DFT results

crystal  symmetry  system  method  remark  refractive index  birefringence  lab value
SrN2O6  Pa-3, No. 205  -  r²SCAN0  of the electrons alone, at long wavelengths  1.53  0.000  refractive index = 1.587 (powder, at 589 nm, grain immersion)
Pb5P3O12Cl  P63/m, No. 176  -  LDA  of the electrons alone, at long wavelengths  2.14  0.00446  refractive index = 2.05 (pyromorphite, single crystal, at 589 nm), size of the birefringence = 0.011 (pyromorphite, at 589 nm)
MoLi2O4  R-3, No. 148  on the r2SCAN+D4 structure  r2SCAN  of the electrons alone, at long wavelengths  1.67  0.00300  -
cubic NaClO3  -  -  B3LYP  of the electrons alone, at long wavelengths  1.49  0.000  refractive index = 1.515
7M weberite Ta2Ca2O7  -  -  PBEsol  of the electrons alone, at long wavelengths  2.17  0.0143  -
Li2B4O7  I41cd, No. 110  -  r²SCAN0  of the electrons alone, at long wavelengths  1.55  0.0498  refractive index = 1.5729 (single crystal, at 365.015 nm, along c, 298 K), size of the birefringence = 0.055 (at 1014 nm)
corundum-type Nb2Mg4O9  -  -  r2SCAN  of the electrons alone, at long wavelengths  1.95  0.0195  -
CuSO4  Pnma, No. 62  -  PBE+D3  of the electrons alone, at long wavelengths  2.70  0.296  refractive index = 1.733 (at 589 nm, 298 K)
ScGdO3  Pnma, No. 62  -  PBEsol  of the electrons alone, at long wavelengths  2.25  0.0630  ScGdO3 (Pnma): refractive index = 2.17 (film, ellipsometry at 400 nm)
alpha-Cr2O3  -  on the r2SCAN+U structure  r²SCAN+U with independent particles and r²SCAN+U's gap, at long wavelengths  -  2.44  0.0409  refractive index = 2.5 (at 589.3 nm, 293 K)
1:2 ordered perovskite Ta2MgBa3O9  -  -  revPBE  of the electrons alone, at long wavelengths  2.12  0.0302  -
yttrium gallium garnet (Ga5Y3O12)  -  -  HSE06  of the electrons alone, at long wavelengths  1.91  0.000  refractive index = 1.931 (at 696.1 nm, minimum deviation)
fluorite CaF2  -  on the r2SCAN structure  r²SCAN with independent particles and G0W0's gap, at long wavelengths  -  1.42  0.000  refractive index = 1.434 (at 589 nm); CaF2 (Fm-3m): size of the birefringence = 0.0025 (evaporated film, from columnar microstructure, optic axis normal to film)
rhombohedral KIO3  R3m  -  PBEsol  of the electrons alone, at long wavelengths  2.02  0.162  KIO3 (P1): refractive index = 1.6967 (single crystal, at 589.3 nm, least principal value)
sapphire (Al2O3)  -  on the r2SCAN structure  r²SCAN with independent particles and G0W0's gap, at 589 nm  -  1.67  0.00925  refractive index = 1.76 (sapphire, birefringent), size of the birefringence = 0.008 (corundum, ruby and sapphire varieties)
rutile-type MnF2  -  -  PBE0  of the electrons alone, at long wavelengths  1.51  0.0271  refractive index = 1.476 (rutile, single crystal), size of the birefringence = 0.029 (at 632 nm)